1. rhombohedral CdGaSbS(01-15) surface (R3m): r2SCAN+rVV10 (remark: may be polar) γ_surf 0.77 J/m²
2. TeSe3O9 (Cc): DFT-r2SCAN shear modulus 19 GPa, E 45 GPa
3. triclinic Fe4Al3 (P1): DFT-r2SCAN shear modulus 62 GPa, E 160 GPa
4. FeTe3O7Cl (P21/c): r2SCAN+U+rVV10 bulk modulus B 40 GPa
5. K3Ga2As2 (Immm): DFT-r2SCAN cell volume per atom 29.6 Å3/atom
6. monoclinic C2S4O6F4 (P2_1/c): r2SCAN+rVV10 enthalpy of formation -0.83 eV atom⁻¹
7. rock-salt iron monohydride: DFT-r2SCAN volume change upon hydrogen uptake relative to the hydrogen-free structure 12.3 %, average hydrogen binding energy -0.02 eV, decomposition energy after full hydrogen extraction (negative if stable) 102 meV atom⁻¹, magnitude of the volume expansion relative to the H-free host 12.25 %
8. orthorhombic CaCd2O3 (Imm2): r2SCAN+rVV10 shear modulus 14 GPa, E 40 GPa
9. double perovskite LiLa2ReO6: DFT-r2SCAN bulk modulus B 106 GPa
10. Zr2Mn4P3 (Amm2), double counting: fixed, bands: r2scan, kelvin: 600: r2SCAN+DMFT at 600 K with a fixed double counting, paramagnetic E_g (DMFT, paramagnetic) 0.0 eV, long-time μ_loc (DMFT) 3.24 μ_B, largest DMFT instantaneous local moment m_inst along the spin quantisation axis 3.46 μ_B
11. Ti2SiC MAX phase(10-12) surface: DFT-r2SCAN work function φ 3.33 eV
12. monoclinic EuSnI4 (P2/m): DFT-r2SCAN ρ 4.79 g/cm^3, signed distance to the hull of all other phases (positive above) -1 meV atom⁻¹, E_coh 2.94 eV atom⁻¹
13. Ca3BiP (Pm-3m): DFT-HSE06 calculated energy gap 0.62 eV
14. orthorhombic ZrIr(131) surface (Cmcm): DFT-r2SCAN work function φ 4.08 eV
15. RbNa2BO3 (Pmmn): DFT-HSE06 calculated energy gap 4.85 eV
16. rhombohedral FeIn(BO3)2 (R-3): r2SCAN+U highest magnetic moment on any atom 4.08 μ_B, magnetization 0.00 T, energy advantage of parallel spin alignment over the best alternative arrangement -7 meV per magnetic atom
17. B1 strontium oxide: DFT-HSE06 calculated smallest direct band-gap energy E_g,dir 4.89 eV, calculated electronic band gap E_g with SOC included 4.77 eV [lab value: smallest direct gap 5.79 eV (NaCl type, single crystal, 2 K, direct gap at X point), band gap 5.9 eV (rock-salt)]
18. Mg5Te4Se (P3m1): diffusion Monte Carlo on cohesion (with LDA's fixed nodes, against r2SCAN+rVV10) change in cohesive energy on going from DFT to diffusion QMC -0.10 eV atom⁻¹
19. ZnGaAlO4 (Imma): DFT-HSE06 calculated energy gap 5.16 eV
20. orthorhombic CuAlTeSe (I2_12_12_1): r2SCAN+rVV10 shear modulus 29 GPa, E 74.7 GPa
21. tetragonal BeAl2SiN4 (I-42m): the RPA on the bulk modulus (on r2SCAN's orbitals) bulk modulus K calculated within the RPA 221 GPa
22. orthorhombic Sr3CdS4 (Pmmm): DFT-r2SCAN ρ 4.06 g/cm^3, signed distance to the hull of all other phases (positive above) 68 meV atom⁻¹, E_coh 4.27 eV atom⁻¹
23. monoclinic AsS2 (P2_1): r2SCAN+rVV10 bulk modulus B 18 GPa
24. monoclinic V3O7(OH) (P2_1/m), (20-1) surface plane: r2SCAN+rVV10 γ_surf 0.30 J/m²
25. TiMnFe4 (P-3m1), (12-32) surface: DFT-r2SCAN work function φ 3.90 eV
26. orthorhombic barium magnesium fluoride (Cmc2_1): DFT-HSE06 calculated smallest direct band-gap energy E_g,dir 9.33 eV [lab value: optical gap 9.5 eV (absorption onset from transmission and excitation spectra)]
27. tetragonal BaGdSb (I4/mmm): DFT-r2SCAN ρ 6.27 g/cm^3, signed distance to the hull of all other phases (positive above) 18 meV atom⁻¹, E_coh 3.92 eV atom⁻¹, N(E_F) 0.72 per eV per atom
28. Sc3CS2 (Immm): DFT-r2SCAN cell volume per atom 16.1 Å3/atom
29. monoclinic lithium magnesium germanate (Pc): DFT-HSE06 calculated energy gap 5.90 eV [lab value: Li2MgGeO4 (orthorhombic Pmn2_1, Pmn21): band gap 5.47 eV (powder, 300 K, diffuse reflectance spectroscopy)]
30. orthorhombic EuPtGa (Pnma): DFT-r2SCAN calculated energy gap 0.00 eV
31. anti-Ruddlesden-Popper Ba4Sb2O: DFT-HSE06 calculated smallest direct band-gap energy E_g,dir 1.16 eV
32. rhombohedral BiInS2 (R-3m): DFT-HSE06 E 55.8 GPa, shear modulus 22 GPa, incompressibility 41 GPa